Simulation summary

A nanosheet of AsCl₃ was studied in DFT (PBEsol) (remark: without LO-TO splitting), where its maximum zone-center phonon frequency (no LO-TO splitting) equals 330 cm⁻¹. Within LAK, rock-salt ScN (Fm-3m) (remark: without LO-TO splitting) is found to have a maximum zone-center phonon frequency (no LO-TO splitting) of 314 cm⁻¹. In the lab, ScN (Fm-3m) shows a highest zone-centre phonon of 340.7 cm⁻¹ (film, spectroscopic ellipsometry). CeNO₄ (I4₁/amd) was studied in SevenNet-l3i5 (machine-learned potential) (remark: without LO-TO splitting), where its maximum zone-center phonon frequency (no LO-TO splitting) equals 756 cm⁻¹. Cs₂AgYBr₆ (Fm-3m) was studied in MACE-MPA-0 (machine-learned potential) (remark: without LO-TO splitting), where its maximum zone-center phonon frequency (no LO-TO splitting) equals 175 cm⁻¹. Within PET-OMat-S (machine-learned potential), hcp Ag (under biaxial strain of -0.75% in the (0001) plane) (remark: without LO-TO splitting) is found to have a maximum zone-center phonon frequency (no LO-TO splitting) of 155 cm⁻¹. Within DFT-LDA, a nanosheet of KI (remark: without LO-TO splitting) is found to have a maximum zone-center phonon frequency (no LO-TO splitting) of 130 cm⁻¹. 2H-CuAlO2 (P63/mmc) was studied in optB88-vdW (remark: without LO-TO splitting), where its maximum zone-center phonon frequency (no LO-TO splitting) equals 828 cm⁻¹. As measured, CuAlO2 (rhombohedral delafossite, R-3m) has a highest zone-centre phonon of 767.2 cm⁻¹ (Raman spectroscopy). Within PET-OMat-S (machine-learned potential), BaMnAsBi (I4/mmm) (remark: without LO-TO splitting) is found to have a maximum zone-center phonon frequency (no LO-TO splitting) of 200 cm⁻¹. A sheet of WMoS2Se2 (+0.75% biaxial strain in its plane) was studied in GFN1-xTB (tight binding) (remark: without LO-TO splitting), where its maximum zone-center phonon frequency (no LO-TO splitting) equals 394 cm⁻¹. Within DFT (PBE), NiO (P42/mmc) (+1% uniaxial strain along [100]) (remark: without LO-TO splitting) is found to have a maximum zone-center phonon frequency (no LO-TO splitting) of 644 cm⁻¹. Measurements on unstrained NiO (R-3m) find a highest zone-centre phonon of 398.6 cm⁻¹ (295 K, infrared reflectivity). CdHgSeTe (P3m1) (-1% strain applied along the [0001] axis) was studied in Stillinger-Weber (force field) (remark: without LO-TO splitting), where its maximum zone-center phonon frequency (no LO-TO splitting) equals 241 cm⁻¹. PbZnSeTe (R3m) (on the lattice of PbSnSeTe) was studied in SevenNet-l3i5 (machine-learned potential) (remark: without LO-TO splitting), where its maximum zone-center phonon frequency (no LO-TO splitting) equals 180 cm⁻¹. CdGa₂Bi₂ (Cmmm) was studied in MACE-MPA-0 (machine-learned potential) (remark: without LO-TO splitting), where its maximum zone-center phonon frequency (no LO-TO splitting) equals 141 cm⁻¹. WB₄ (Immm) was studied in MACE-MPA-0 (machine-learned potential) (remark: without LO-TO splitting), where its maximum zone-center phonon frequency (no LO-TO splitting) equals 819 cm⁻¹. AgCuAl₃ (R3m) was studied in MACE-MPA-0 (machine-learned potential) (remark: without LO-TO splitting), where its maximum zone-center phonon frequency (no LO-TO splitting) equals 273 cm⁻¹. wurtzite MgTe (under biaxial strain of -3.6% in the (0001) plane) was studied in DFT (PBEsol) (remark: without LO-TO splitting), where its maximum zone-center phonon frequency (no LO-TO splitting) equals 282 cm⁻¹. Within GFN1-xTB (tight binding), InGaP2 (P3m1) (+1.6% biaxial strain in the (0001) plane, other dimensions held) (remark: without LO-TO splitting) is found to have a maximum zone-center phonon frequency (no LO-TO splitting) of 327 cm⁻¹. As measured, unstrained InGaP2 (alloy, F-43m) has a highest zone-centre phonon of 372 cm⁻¹ (infrared transmission). Within r2SCAN meta-GGA, Cu₂AgIn (F-43m) (lattice fixed to that of Li₂AgIn) (remark: without LO-TO splitting) is found to have a maximum zone-center phonon frequency (no LO-TO splitting) of 128 cm⁻¹. Pt₃NiAl₄ (R3) (under biaxial strain of +1% in the (0001) plane) was studied in r2SCAN meta-GGA (remark: without LO-TO splitting), where its maximum zone-center phonon frequency (no LO-TO splitting) equals 360 cm⁻¹. ZnGeN2 (R3m) (at 12 GPa) was studied in DFT (PBE) (remark: without LO-TO splitting), where its maximum zone-center phonon frequency (no LO-TO splitting) equals 787 cm⁻¹. In the lab, ZnGeN2 (Pna21) at ambient pressure shows a highest zone-centre phonon of 785.9 cm⁻¹ (single crystal, polarized micro-Raman). Pd₂Au₃In₂Sn₃ (P2/m) was studied in PET-OMat-S (machine-learned potential) (remark: doubtful: it relaxed to a cell whose proportions differ from the given one's by over 8%; without LO-TO splitting), where its maximum zone-center phonon frequency (no LO-TO splitting) equals 146 cm⁻¹. ZnHg3SeTe3 (P4/mmm) was studied in MACE-MPA-0 (machine-learned potential) (remark: without LO-TO splitting), where its maximum zone-center phonon frequency (no LO-TO splitting) equals 121 cm⁻¹. SiGe (R3m) (+2.4% biaxial strain in the (0001) plane) was studied in DFT (PBEsol) (remark: without LO-TO splitting), where its maximum zone-center phonon frequency (no LO-TO splitting) equals 434 cm⁻¹. As measured, Si0.5Ge0.5 (diamond-type random alloy, Fd-3m) has a highest zone-centre phonon of 490 cm⁻¹ (film, 300 K, Raman scattering). Within DFT (PBEsol), a nanosheet of GeSe (uniaxial strain of +4.8% parallel to the shortest primitive vector) (remark: without LO-TO splitting) is found to have a maximum zone-center phonon frequency (no LO-TO splitting) of 245 cm⁻¹.